Computed values

Task: estimate the PET-OMat-S (machine-learned potential) result for Ir3UB2 (#191).
Answer: atomic volume 13.6 Å3/atom
In the lab, Ir3UB2 (P6/mmm) shows a volume of 13.24 Å³/atom (diffraction).

Task: estimate the LDA result for ordered Zr0.5Ti0.5Te2 (#10) (under biaxial strain of +2.4% in the (100) plane).
Answer: atomic volume 26.8 Å3/atom